* ZrW3N4 (space group Pm-3m): r2SCAN meta-GGA (remark: without LO-TO splitting) top zone-centre optical mode 503 cm^-1
* rhombohedral YScIn2N4 (space group R-3m): PET-OMAD-S (machine-learned potential) (remark: without LO-TO splitting) top zone-centre optical mode 571 cm^-1
* tetragonal Ti3NbN4 (space group P4/mmm): PET-OMat-S (machine-learned potential) (remark: without LO-TO splitting) top zone-centre optical mode 564 cm^-1
* NaCl-type RbH: DFT-LDA (remark: without LO-TO splitting) top zone-centre optical mode 484 cm^-1
* tetragonal ScInN2 (space group P-4m2): DFT-LDA (remark: without LO-TO splitting) top zone-centre optical mode 602 cm^-1
* hcp Ag (space group P63/mmc), at 1.5 GPa: DFT (PBEsol) (remark: without LO-TO splitting) top zone-centre optical mode 179 cm^-1
* GaIn2P3 (space group P3m1): DFT (PBEsol) (remark: without LO-TO splitting) top zone-centre optical mode 356 cm^-1
* rhombohedral HfSiC2 (space group R3m): DFT (PBEsol) (remark: without LO-TO splitting) top zone-centre optical mode 782 cm^-1
* cubic perovskite YRh3B: PET-OMAD-S (machine-learned potential) (remark: without LO-TO splitting) top zone-centre optical mode 529 cm^-1
* cubic Re3Ga (space group Pm-3n): PET-OMAD-S (machine-learned potential) (remark: without LO-TO splitting) top zone-centre optical mode 236 cm^-1
* rock-salt HfC (space group Fm-3m): DFT (PBEsol) (remark: without LO-TO splitting) top zone-centre optical mode 452 cm^-1
* D022 VAl3 (space group I4/mmm): PET-OMAD-S (machine-learned potential) (remark: without LO-TO splitting) top zone-centre optical mode 380 cm^-1
* ZrSiSe (space group P4/nmm): PET-OMAD-S (machine-learned potential) (remark: without LO-TO splitting) top zone-centre optical mode 318 cm^-1
* ZnO (space group F-43m), +2.4% biaxial strain in the (001) plane, other dimensions held: PBE+D3 (remark: without LO-TO splitting) top zone-centre optical mode 356 cm^-1 [measured: unstrained ZnO (P63mc): highest zone-centre phonon = 551.7 cm⁻¹ (single crystal, 10 K, inelastic neutron scattering)]
* hexagonal Os (space group P6_3/mmc): DFT-LDA (remark: without LO-TO splitting) top zone-centre optical mode 227 cm^-1
* tetragonal PbTiO3 (space group P4mm), -2.4% biaxial strain in the (001) plane: DFT (PBEsol) (remark: without LO-TO splitting) top zone-centre optical mode 739 cm^-1 [measured: unstrained PbTiO3 (tetragonal perovskite, P4mm): highest zone-centre phonon = 626.8 cm⁻¹ (ceramic, 300 K, unpolarised Raman)]
* cubic ScAu (space group Pm-3m): DFT (PBEsol) (remark: without LO-TO splitting) top zone-centre optical mode 151 cm^-1
* rhombohedral AlF3: DFT (PBEsol) (remark: without LO-TO splitting) top zone-centre optical mode 694 cm^-1
* trigonal Ga2AlSb3 (space group P3m1): PET-OMAD-S (machine-learned potential) (remark: without LO-TO splitting) top zone-centre optical mode 316 cm^-1
* NbVMo (space group I4mm): SevenNet-l3i5 (machine-learned potential) (remark: without LO-TO splitting) top zone-centre optical mode 193 cm^-1
* cubic Mo3Ni (space group Pm-3m): DFT (PBEsol) (remark: without LO-TO splitting) top zone-centre optical mode 269 cm^-1
* zinc-blende GaAs (space group F-43m), -2.4% uniaxial strain along [110]: GFN1-xTB (tight binding) (remark: without LO-TO splitting) top zone-centre optical mode 222 cm^-1 [measured: unstrained GaAs (F-43m): highest zone-centre phonon = 268.2 cm⁻¹ (far-infrared ellipsometry)]
* tetragonal Sc2BGe2 (space group I4/mmm): PET-OMAD-S (machine-learned potential) (remark: without LO-TO splitting) top zone-centre optical mode 820 cm^-1
* cubic BaF2 (space group Fm-3m), at 7.5 GPa: DFT (PBEsol) (remark: without LO-TO splitting) top zone-centre optical mode 288 cm^-1 [measured: BaF2 (fluorite, Fm-3m) at ambient pressure: highest zone-centre phonon = 240.9 cm⁻¹ (single crystal, 300 K, Raman spectroscopy)]
* tetragonal TaIrCo2 (space group P4/mmm): DFT (PBEsol) (remark: without LO-TO splitting) top zone-centre optical mode 246 cm^-1
* trigonal AgCuAl3 (space group P3m1): SevenNet-0 (machine-learned potential) (remark: without LO-TO splitting) top zone-centre optical mode 290 cm^-1
* trigonal AuAg2In (space group P3m1): r2SCAN meta-GGA (remark: without LO-TO splitting) top zone-centre optical mode 156 cm^-1
* CaF2-type PtAl2, at p = 1.5 GPa: DFT-LDA (remark: without LO-TO splitting) top zone-centre optical mode 308 cm^-1
* hexagonal KNbO2 (space group P6_3/mmc): PET-OMAD-S (machine-learned potential) (remark: without LO-TO splitting) top zone-centre optical mode 644 cm^-1
* rhombohedral CdSnS2 (space group R3m): DFT (PBEsol) (remark: without LO-TO splitting) top zone-centre optical mode 279 cm^-1
* Pt2Si (space group I4/mmm), +3.38% shear strain between [100] and [001]: DFT (PBEsol) (remark: without LO-TO splitting) top zone-centre optical mode 358 cm^-1
* rhombohedral NaNS3 (space group R-3c): DFT (PBEsol) (remark: without LO-TO splitting) top zone-centre optical mode 814 cm^-1